Calculated properties

Au6AgSn8 [R-3], (10-11) surface, 13.1 Å film by HISS (remark: doubtful) => DOS within ~0.2 eV of EF 0.302 states/eV per atom
CoNi [P-3m1] by GGA-PBEsol => DOS within ~0.2 eV of EF 0.985 states/eV per atom, avg. Fermi velocity vF 3.076 10⁵ m/s, spin polarization P close to the Fermi level -67.54 %, largest on-site spin moment 1.663 μ_B [experimental value: CoNi (alloy, Fm-3m): ordered moment 1.8 μB (for Co, neutron diffuse scattering)]
NiGe [P6/mmm], (10-10) surface, 14.3 Å film by WC => DOS within ~0.2 eV of EF 0.653 states/eV per atom
NiSn2 [Pnma], (010) surface plane, 8.0 Å film by HSE => DOS within ~0.2 eV of EF 0.422 states/eV per atom
Ta4NiP [P4/mcc], (101) surface plane, 7.6 Å film by optB86b-vdW => DOS within ~0.2 eV of EF 0.945 states/eV per atom
BaIrGa2 [R-3m], (11-20) surface, 4.3 Å film by HSE12 => DOS within ~0.2 eV of EF 0.512 states/eV per atom
LaZnSi [P-6m2], (11-20) surface plane, 23.0 Å film by HSE => DOS within ~0.2 eV of EF 0.551 states/eV per atom
Zr2ZnN [Cmcm], (100) surface, 8.1 Å film by HSE => DOS within ~0.2 eV of EF 0.482 states/eV per atom
PdGa3, film with its surfaces parallel to the (100) planes, about 8 Å thick, with Al for the outermost Ga by GGA-PBEsol (remark: doubtful) => DOS within ~0.2 eV of EF 0.403 states/eV per atom
L12 Mn3Sb [Pm-3m], (111) surface, 4.3 Å film by rev-vdW-DF2 => DOS within ~0.2 eV of EF 1.145 states/eV per atom, spin polarization P close to the Fermi level -39.92 %, largest on-site spin moment 3.053 μ_B
Y2Ni2Sn, (100) film, about 7 Å thick (on the ordered crystal's own axes), with Ir for the outermost Ni by GGA-PBEsol (remark: doubtful) => DOS within ~0.2 eV of EF 0.697 states/eV per atom
SrMgAgAl2 [Imm2], (010) surface plane, 4.5 Å film by r²SCAN => DOS within ~0.2 eV of EF 0.578 states/eV per atom
zirconium monochloride (ZrCl) [P-3m1], two-dimensional structure, 1 layer by HSE06+D3(BJ) => DOS within ~0.2 eV of EF 0.486 states/eV per atom
HfZr2C3 [I4/mmm] by HSE => DOS within ~0.2 eV of EF 0.093 states/eV per atom
Co4NiAl5 [P4/mmm], (110) surface plane, 4.0 Å film by SG4 => DOS within ~0.2 eV of EF 1.183 states/eV per atom
ZrIrNiAl [F-43m] by DFT-LDA => DOS within ~0.2 eV of EF 0.661 states/eV per atom, avg. Fermi velocity vF 3.922 10⁵ m/s
Ag3Cu2Al3 [P3m1], (11-20) surface, 5.7 Å film by DFT-LDA (remark: doubtful) => DOS within ~0.2 eV of EF 0.278 states/eV per atom
WMn2Al [Fm-3m], (110) surface, 6.2 Å film by DFT-LDA => DOS within ~0.2 eV of EF 0.952 states/eV per atom, spin polarization P close to the Fermi level -28.27 %, largest on-site spin moment 1.854 μ_B
La6In2Sb, film with its surfaces parallel to the (10-10) planes, about 8 Å thick (on the ordered crystal's own axes), with Al for the outermost In by AM05 => DOS within ~0.2 eV of EF 1.583 states/eV per atom
La2Pd6Sn [P-3m1], (10-11) surface plane, 3.9 Å film by HSE => DOS within ~0.2 eV of EF 0.329 states/eV per atom
BaRh2Zn2 [I4/mmm], (100) surface plane, 4.5 Å film by HISS (remark: doubtful) => DOS within ~0.2 eV of EF 0.355 states/eV per atom
Ti3Ru [Fm-3m], (110) surface plane, 8.8 Å film by GGA-PBEsol => DOS within ~0.2 eV of EF 1.576 states/eV per atom, spin polarization P close to the Fermi level -0.54 %, largest on-site spin moment 0.721 μ_B
Al2BAs3, film with its surfaces parallel to the (010) planes, about 11 Å thick (on the ordered crystal's own axes), with Sb for the outermost As by PBEsol+D3 => DOS within ~0.2 eV of EF 0.186 states/eV per atom
Nb2MoNi [P4/mmm], (110) surface, 4.5 Å film by HSE => DOS within ~0.2 eV of EF 0.554 states/eV per atom